formula	symmetry	functional	volume [Å³/atom]	experimental value
wurtzite CdS	P63mc	optB88-vdW	25.7	volume 25.12 Å³/atom (diffraction)